Simulation summary

Crystal & Space group & System & Functional & Remark & Result & measured \\
\hline
orthorhombic TiNbAl$_4$ & Amm2, No. 38 & - & PBE & - & DOS near E$_F$ (about ±0.2 eV) 0.630 states/eV per atom & - \\
monoclinic ZrRuGe$_2$Si$_2$ & C2, No. 5 & - & PBE & doubtful: it includes the strain energy of another functional's geometry & formation energy from the elements -0.3 eV/atom & - \\
tetragonal ZrHfS$_4$ & P-4m2, No. 115 & - & GW (G0W0@PBEsol) & - & calculated smallest direct gap 1.439 eV & - \\
L11 NiCu & - & +2% (0001) biaxial strain, out-of-plane dimension fixed & EAM (force field) & - & elastic strain energy 9.937 meV atom⁻¹; mean in-plane normal stress in the tension-positive convention 6.615 GPa & - \\
tetragonal Sr$_3$Ti$_2$PbO$_9$ & P4/mmm, No. 123 & - & PBE & - & density 5.879 g/cm^3; mean nearest-neighbour (NN) spacing 2.145 Å; unit-cell parameter a 4.064 Å; lattice constant c 12.14 Å; average of the 6 shortest interatomic distances from the Pb site 2.093 Å & - \\
Sr & Im-3m & - & PBEsol & - & unit-cell parameter a 4.677 Å; density 2.844 g/cm^3; mean nearest-neighbour (NN) spacing 4.050 Å & a = 4.87 Å (γ, cI2, above 605 °C), density 2.52 g/cm³ (γ, bcc, high-temperature phase, actual measurement temperature unclear) \\
tetragonal BaMnSn$_2$ & I4/mmm, No. 139 & - & PBEsol & - & DOS near E$_F$ (about ±0.2 eV) 0.844 states/eV per atom; highest spin moment of any atom 3.334 Bohr magnetons & - \\
AlB2-type VB$_2$ & P6/mmm, No. 191 & - & r2SCAN & - & DOS near E$_F$ (about ±0.2 eV) 0.382 states/eV per atom; average v$_F$ 5.081 10⁵ m/s & - \\
monoclinic PbSnCl$_4$ & C2/m, No. 12 & - & WC & - & calculated smallest direct gap 2.636 eV & - \\
cubic PbCaFeNbO$_6$ & F-43m, No. 216 & - & LAK & not the ground state & magnetic moment per atom 0.5 μ_B/atom & - \\
rhombohedral H$_3$Cu$_2$O$_3$Cl & R-3m, No. 166 & (10-10)-plane biaxial strain: +2.4% & PBEsol & - & DOS near E$_F$ (about ±0.4 eV) 0.411 states/eV per atom; elastic strain energy 3.118 meV atom⁻¹; mean in-plane normal stress in the tension-positive convention 2.228 GPa & - \\
cubic Na$_3$AsS$_4$ & I-43m, No. 217 & in the unit cell of Na$_3$SbS$_4$ & r2SCAN & - & mean nearest-neighbour (NN) spacing 2.462 Å; average of the 4 shortest interatomic distances from the As site 2.183 Å & - \\
tetragonal PbCaTi$_2$O$_6$ & P4/mmm, No. 123 & - & LDA & - & calculated smallest direct gap 2.106 eV & - \\
SrCaTi2O6 & P4/mmm & at 2.5 GPa & r2SCAN & - & calculated smallest direct gap 2.546 eV & - \\
cubic NaSbF$_6$ & Fm-3m, No. 225 & - & PBE & doubtful & m$_h$* (harmonic average over directions) 5.673 m0 & - \\
fcc Fe & Fm-3m, No. 225 & - & PBE & not the ground state; doubtful & bulk elastic modulus 212 GPa & bulk modulus 127 GPa (fcc, zero-pressure term of linear pressure fit, synchrotron X-ray diffraction) \\
GaB5N4P2 & Cm & at 2 GPa & HSE06@PBE & - & calculated energy band gap 1.5 eV & - \\
cubic Co & Fm-3m, No. 225 & - & PBEsol & - & DOS near E$_F$ (about ±0.2 eV) 1.140 states/eV per atom; average v$_F$ 3.758 10⁵ m/s; spin polarization near the Fermi level -73.03 %; highest spin moment of any atom 1.669 Bohr magnetons; intraband plasma frequency ω$_p$ (isotropic average) 7.502 eV; orientation-averaged ρλ product 4.474 10⁻¹⁶ Ω m² & Co (P63/mmc): plasma energy 3.97 eV (Drude fit by eye to infrared optical constants), product of resistivity and mean free path 12.2 10⁻¹⁶ Ω m² (film, by Fuchs' model, Fuchs-Sondheimer fit of resistivity against thickness); Co (cubic close-packed (fcc), nanocrystalline, Fm-3m): ordered moment 1.8 μB (film, 21.6 nm, for Co, 300 K, SQUID magnetometry) \\
rhombohedral Hf$_2$Ti$_2$C$_3$N & R3m, No. 160 & +1.6% uniaxial deformation along [1-100] & PBE & - & unit-cell parameter a 3.212 Å; lattice constant c 30.79 Å; density 9.193 g/cm^3; mean nearest-neighbour (NN) spacing 2.216 Å; min. Ti–1NN distance 2.158 Å; longest center-to-vertex distance in the Ti coordination polyhedron 2.294 Å & - \\
TaSnS2Se2 & P3m1 & - & r2SCAN & - & DOS near E$_F$ (about ±0.2 eV) 0.330 states/eV per atom & - \\
tetragonal Ba$_2$SrHf$_3$O$_9$ & P4/mmm, No. 123 & - & PW91 & - & effective mass of electrons 0.47 m0 & - \\
Fe2MnAlO6 & P4/mmm & at 8 GPa & r2SCAN & - & DOS near E$_F$ (about ±0.2 eV) 0.364 states/eV per atom; spin polarization near the Fermi level -97.80 %; highest spin moment of any atom 3.809 Bohr magnetons & - \\
orthorhombic Mn$_2$CrCo & Pmm2, No. 25 & - & PET-OMat-S (machine-learned potential) & without LO-TO splitting & highest optical phonon frequency at Γ 309 1/cm & - \\
monoclinic In$_4$P$_2$AsSb & Pm, No. 6 & - & r2SCAN & doubtful & Θ$_D$ (elastic) 249.6 K & - \\
monoclinic ZrNbSe$_2$Te$_2$ & P2/m, No. 10 & - & PBEsol & - & mean atomic volume 25 Å³ per atom & - \\
orthorhombic Al$_2$InN$_3$ & Cmc2$_1$, No. 36 & (001)-plane biaxial strain: +1.5% & HSE06@PBE & - & calculated energy band gap 3.1 eV & - \\
trigonal Zr$_2$HfCN$_2$ & P3m1, No. 156 & - & MACE-MPA-0 (machine-learned potential) & - & second-order elastic constant C$_{44}$ 177.3 GPa; Poisson's ratio from the Hill-averaged bulk and shear moduli 0.241; longitudinal acoustic velocity (polycrystalline average) 7.255 km s⁻¹; transverse wave speed c$_T$ in a polycrystalline solid 4.236 km s⁻¹; Θ$_D$ (elastic) 606.3 K & - \\
Ni3Pb2S2 & R-3m & -2% biaxial strain in the (0001) plane & PET-OMat-S (machine-learned potential) & - & mean atomic volume 18 Å³ per atom & unstrained Ni3Pb2S2 (R-3m): volume 17.51 Å³/atom (diffraction) \\
hexagonal RuIr & P-6m2, No. 187 & - & r2SCAN & doubtful: it includes the strain energy of another functional's geometry & structural energy difference relative to the P4/mmm form 7.54 meV atom⁻¹ & - \\
zinc-blende CdSe & F-43m, No. 216 & - & PET-OMat-S (machine-learned potential) & - & Voigt–Reuss–Hill shear modulus 15.26 GPa; E$_{VRH}$ 41.06 GPa; second-order elastic constant C$_{11}$ 56.22 GPa; second-order elastic constant C$_{12}$ 38.39 GPa; second-order elastic constant C$_{44}$ 21.86 GPa & CdSe (F-43m): Young's modulus 53 GPa (film, on GaSb (211)B substrate, nanoindentation); CdSe (P63mc): shear modulus 15.3 GPa \\
Lu₂GaScSe₆ & P6̄m2 & - & LDA & - & min. optical phonon freq. at Γ (imag. as negative) -126.4 1/cm & - \\
rhombohedral InCrO$_3$ & R3c, No. 161 & (11-20)-plane biaxial strain: -2% & PBE & - & unit-cell parameter a 5.251 Å; lattice constant c 13.60 Å; density 6.474 g/cm^3; mean nearest-neighbour (NN) spacing 2.003 Å; min. Cr–1NN distance 1.965 Å; longest center-to-vertex distance in the Cr coordination polyhedron 2.053 Å & - \\